DFT results

Compound; Space group; System; Method; Remark; Result; measured
intermetallic RhAuCu4; Pmmm; -3% biaxial strain in the (001) plane; r2SCAN; -; "length of lattice vector a 2.680 angstrom; unit cell dimension b 3.289 angstrom; lattice constant c 8.721 angstrom; calculated density 11.97 g cm⁻³; average distance from each atom to its closest neighbor 2.528 angstrom; minimum first-shell coordination distance d_min of Au 2.675 angstrom"; -
Co2AlSn2; P-3m1; +2% biaxial strain in the (10-10) plane, other dimensions held; r2SCAN; -; "N(E) within ~0.2 eV of E_F 0.354 states/eV per atom; strain energy per atom 12.28 meV atom⁻¹; direction-averaged in-plane stress σ_ip (positive for tension) 5.903 GPa"; -
In2AsPS6; Pmmm; -; AM05; doubtful; conduction-band effective mass 0.84 m₀; -
C6H8N2O2; P21/c; at 4.5 GPa; PET-OMat-S+D3(BJ) (machine-learned potential); -; mean atomic volume 7 Å^3/atom; C6H8N2O2 (P21/c) at ambient pressure: volume 9.13 Å³/atom (100 K, diffraction)
Zr2TaGe6 (zirconium tantalum germanide); C222; -; AM05; doubtful: it includes the strain energy of another functional's geometry; heat of formation -0.5 eV/atom; -
FeB-type TiB; -; -1.2% biaxial strain in the (010) plane; HSE06; -; "N(E) within ~0.2 eV of E_F 0.330 states/eV per atom; strain energy per atom 5.440 meV atom⁻¹; direction-averaged in-plane stress σ_ip (positive for tension) -7.188 GPa"; -
NbMo2S3Se3; Cm; -; GFN1-xTB (tight binding); -; N(E) within ~0.2 eV of E_F 0.671 states/eV per atom; -
N; Pa-3; -; r2SCAN; -; "E_onset (α = 10 μm⁻¹) 8.911 eV; optical reflectivity at a wavelength of 589 nm 2.860 %; real part of the complex refractive index at 589 nm 1.407; extinction coefficient k at 589 nm 0.000; real part of the complex refractive index at 193 nm 1.539; extinction coefficient k at 193 nm 0.000"; N2 (Pa-3): refractive index 1.21 (film, at 632.8 nm, 20 K, double-laser interferometry during growth)
HfTi2B4 (hafnium titanium boride); Immm; -; r2SCAN; -; heat of formation -1.0 eV/atom; -
Ba4Zr3TiO12 (barium zirconium titanium oxide); P4/mmm; at 4 GPa; r2SCAN+rVV10; -; conduction-band effective mass 0.76 m₀; -
fcc Ni; -; +1.5% uniaxial strain along [111], other dimensions held; MACE-MPA-0 (machine-learned potential); -; "strain energy per atom 2.923 meV atom⁻¹; axial stress under uniaxial loading (tensile positive) 5.610 GPa"; -
CdHg4Se3STe; C2221; -2% biaxial strain in the (010) plane; r2SCAN; -; "strain energy per atom 3.051 meV atom⁻¹; direction-averaged in-plane stress σ_ip (positive for tension) -0.826 GPa"; -
AgAlS2 (silver aluminum sulfide); P3m1; -; r2SCAN; -; hole effective mass m_h* harmonically averaged over directions 0.727 m₀; -
Cs2PtF6 (cesium platinum fluoride); P-3m1; -; optB88-vdW; -; theoretical E_g 2.5 eV; -
Ca5Ga2P4 (calcium gallium phosphide); Cmce; at 8 GPa; r2SCAN; -; theoretical E_g 0.0 eV; -
intermetallic Ni2AuAgPb4; P2/m; -; WC; -; theoretical E_g 0.0 eV; -
intermetallic MoPt4; I4/m; +2.4% biaxial strain in the (001) plane; MEAM (force field); -; "strain energy per atom 12.09 meV atom⁻¹; direction-averaged in-plane stress σ_ip (positive for tension) 4.941 GPa"; -
Pb3S2Se; C2/c; -; GAM; -; heat of formation -0.4 eV/atom; -
intermetallic VMnIrRh; Pmmm; -; PBEsol; doubtful; mean atomic volume 13 Å^3/atom; -
Ga3AlTeSe3; P3m1; at 4 GPa; LDA; -; theoretical direct gap E_g,dir 0.562 eV; -
intermetallic Au6AgAl2; Fmmm; -; vdW-DF2; doubtful: it includes the strain energy of another functional's geometry; heat of formation 0.0 eV/atom; -
intermetallic V2Pt3Zn; P4/mmm; -1.6% biaxial strain in the (110) plane; PET-OMat-S (machine-learned potential); -; "strain energy per atom 6.727 meV atom⁻¹; direction-averaged in-plane stress σ_ip (positive for tension) -4.854 GPa"; -
Ni3Ag; Pm-3m; -; SCAN; -; theoretical E_g 0.0 eV; -
Ga6NP4As; P3m1; at 10 GPa; GFN1-xTB (tight binding); -; mean atomic volume 19 Å^3/atom; -
GaAl3AsSb3; P3m1; -; r2SCAN-L; doubtful: it includes the strain energy of another functional's geometry; heat of formation -0.3 eV/atom; -
Ge7Sn; P-43m; -; GFN1-xTB (tight binding); -; theoretical E_g 0.0 eV; Ge7Sn (alloy, Fd-3m): band gap 0.49 eV (film, 4 K, photoluminescence peak)
ferruccite (NaBF4); -; -; PBEsol; -; mean atomic volume 12 Å^3/atom; volume 12.11 Å³/atom (diffraction)
intermetallic Sc4ZrCd5; P4/mmm; on the lattice of Sc4ZrZn5; r2SCAN; -; N(E) within ~0.2 eV of E_F 0.903 states/eV per atom; -
SiHBr3; P63; -; revM06; -; theoretical E_g 7.6 eV; -
RuWMoO8; Cm; -1.5% biaxial strain in the (100) plane; PBEsol; -; mean atomic volume 13 Å^3/atom; -
La2YCu3O6; C2/m; -; r2SCAN; -; "calculated density 5.279 g cm⁻³; average distance from each atom to its closest neighbor 1.953 angstrom; length of lattice vector a 6.470 angstrom; unit cell dimension b 11.21 angstrom; lattice constant c 6.064 angstrom; β (conventional cell) 110.8 °"; -
MgTe (magnesium telluride); F-43m; at 4.5 GPa; WC; -; theoretical direct gap E_g,dir 2.735 eV; MgTe (F-43m) at ambient pressure: band gap 3.67 eV (2 K)